First-principles data

## Y2SiO4(CO3) (P-1)
DFT (r2SCAN) results
density: 4.36 g/cm³
energy above competing phases: -25 meV/atom
cohesive energy: 6.79 eV/atom
measured: density = 4.47 g/cm³ (iimoriite)

## K1 La1 Se2 (R-3m, #166), start: r²SCAN
G0W0@r2SCAN results
least direct gap by G0W0 from r2SCAN: 4.08 eV
excess of the least direct gap over the band gap by G0W0 from r2SCAN: 0.44 eV

## CuAl (Pm-3m), no spin
DFT (r2SCAN) results
density: 5.82 g/cm³
cohesive energy: 3.91 eV/atom
states at Fermi level: 0.263 per eV per atom
measured: CuAl (η, C2/m): density = 5.31 g/cm³

## InAs2Te (P4/mmm)
r2SCAN+rVV10 results
shear modulus: 36 GPa
Young's modulus: 92 GPa

## B3 Hf2 (Cmcm, #63)
DFT (r2SCAN) results
bulk modulus: 231 GPa

## SrAg9Ga2 (I41/amd), interstitial S
DFT (r2SCAN) results
binding energy of one added S atom: 0.63 eV
volume that one added S atom takes up: 20.7 Å³
change of the cell's net moment with one S atom added: 0.00 μB

## Ca2Bi2O5 (P-1), Zn on Bi's site
r2SCAN, against HSE06's band edges results
defect's donor level, below the conduction-band bottom: 2.50 eV
defect's acceptor level, above the valence-band top: 1.25 eV
defect's deepest level, from the nearer band edge: 1.25 eV

## Ag4 S4 Ti1 (I-42m, #121)
r2SCAN+rVV10 results
volume: 20.3 Å³/atom

## Mg2GeO4 (magnesium orthogermanate) (P4_122, #91)
r2SCAN+U results
magnetic moment: 0.00 μB/atom

## Lu1 O9 Ta3 (P2_1/m, #11), Mg interstitial
the study of a defect (r2SCAN, against HSE06's band edges, with one trapped carrier's self-interaction removed) results
defect's formation energy in mid-gap, under the growth that favours it: -2.78 eV
interstitial's formation energy in mid-gap, from its element: -5.07 eV

## Cu33Ag7 (P1), (01-1) surface
DFT (r2SCAN) results
surface energy: 1.45 J/m2

## In2 La3 (Immm, #71)
DFT (r2SCAN) results
volume: 32.2 Å³/atom

## Co1 Ir1 (I4_1/amd, #141), (101)-oriented surface
DFT (r2SCAN) results
work function: 4.50 eV

## Ba3 Bi1 P1 (P2_1/c, #14)
r2SCAN+rVV10 results
volume: 40.3 Å³/atom

## Ga1 Tc1 Ti1 (P-3m1, #164)
DFT (r2SCAN) results
largest atomic moment: 0.20 μB
magnetisation: 0.05 T
size of the spin polarisation at Fermi level: 13 %

## Ni3 Se8 (R-3, #148)
OFR2 results
largest atomic moment: 0.57 μB
magnetisation: 0.04 T
size of the spin polarisation at Fermi level: 28 %
lead of parallel spins over the best other order: -13 meV per magnetic atom

## Ag2Ga2TeS3 (C2)
G0W0@r2SCAN (with r2SCAN's spin-orbit coupling added) results
calculated least direct gap by G0W0 with spin-orbit coupling: 1.97 eV
calculated excess of the least direct gap over the band gap by G0W0 with spin-orbit coupling: 0.00 eV

## pyrochlore Lu2Ge2O7 (Fd-3m)
r2SCAN+rVV10 results
volume: 10.7 Å³/atom
measured: Lu2Ge2O7 (P41212): volume = 12.57 Å³/atom (diffraction)

## MgSb2Te4 (R-3m), (0001) surface
band alignment in G0W0 (on r2SCAN's bands) results
ionisation energy by G0W0: 5.18 eV
electron affinity by G0W0: 4.32 eV
margin for making hydrogen at pH 7 by G0W0: -0.29 eV
margin for making oxygen at pH 7 by G0W0: -0.08 eV
limiting margin for splitting neutral water by G0W0 at the most stable face: -0.29 eV

## Cs1 Nd1 Te2 (R-3m, #166)
r2SCAN+rVV10 results
bulk modulus: 29 GPa

## SrGeO3 (strontium metagermanate) (P2_1/c, #14), (100)-oriented surface
G0W0@r2SCAN, with the vacuum from r2SCAN results
electron affinity by G0W0 at the most stable face: 2.61 eV
ionisation energy by G0W0 at the most stable face: 8.80 eV

## ε-oxovanadium(V) phosphate (Cc, #9)
DFT (r2SCAN) results
density: 3.29 g/cm³
energy above competing phases: -71 meV/atom
cohesive energy: 5.61 eV/atom

## LaAu11Ga (C2/m)
DFT (r2SCAN) results
calculated band gap: 0.00 eV

## Fe31Pd32Cu (I4/mmm)
DFT (r2SCAN) results
volume: 13.7 Å³/atom